TaScSe₂Te₂ (P3m1), +2% uniaxial strain along [11-20], other dimensions held / rev-vdW-DF2 (remark: doubtful: the k-mesh, or the interpolation on it, may be too coarse) / DOS near EF (about ±0.2 eV) 0.650 states/eV per atom
Co₃La₂ (Cmce), +2% biaxial strain in the (001) plane / LDA / DOS near EF (about ±0.2 eV) 1.010 states/eV per atom / spin polarization near the Fermi level -33.90 % / maximum local spin moment 0.796 μ_B [expt.: unstrained Co3La2 (Cmce): ordered moment = 0.35 μB (powder, for Co, neutron diffraction)]
Zn₃Pt₂ (P6₃/mmc) / PBEsol (remark: doubtful) / DOS near EF (about ±0.2 eV) 0.343 states/eV per atom
MoWP₂As₂ (Cm) / vdW-DF-cx / DOS near EF (about ±0.2 eV) 0.194 states/eV per atom
NiSBr (Pmmn), on the lattice of CrSBr / LDA / DOS near EF (about ±0.2 eV) 0.610 states/eV per atom
Co₃Rh₃MoTi (P4mm), -0.8% biaxial strain in the (001) plane / PBEsol / DOS near EF (about ±0.2 eV) 0.769 states/eV per atom / strain energy 2.138 meV/atom / mean in-plane stress (negative in compression) -3.591 GPa
L12 PtFe₃, +2.4% biaxial strain in the (001) plane / WC / DOS near EF (about ±0.2 eV) 1.055 states/eV per atom / average electron speed at the Fermi level 3.226 10⁵ m/s / spin polarization near the Fermi level -56.60 % / maximum local spin moment 2.761 μ_B [expt.: unstrained PtFe3 (ordered fcc, Pm-3m): ordered moment = 2.7 μB (for Fe)]
PtFe2 (P-3m1) / PBEsol / DOS near EF (about ±0.2 eV) 1.072 states/eV per atom / average electron speed at the Fermi level 2.903 10⁵ m/s / spin polarization near the Fermi level -65.68 % / maximum local spin moment 2.772 μ_B
WN (tungsten mononitride) (P6₃mc) / SCAN / DOS near EF (about ±0.2 eV) 0.643 states/eV per atom / average electron speed at the Fermi level 4.263 10⁵ m/s
WGeSi (Cm), -1% biaxial strain in the (001) plane / LDA / DOS near EF (about ±0.2 eV) 0.200 states/eV per atom
PbBi (P4/mmm), -3% biaxial strain in the (110) plane, other dimensions held / PW91 / DOS near EF (about ±0.2 eV) 0.503 states/eV per atom / average electron speed at the Fermi level 11.55 10⁵ m/s
Ru₄GeC₃ (R3m) / r2SCAN / DOS near EF (about ±0.2 eV) 0.589 states/eV per atom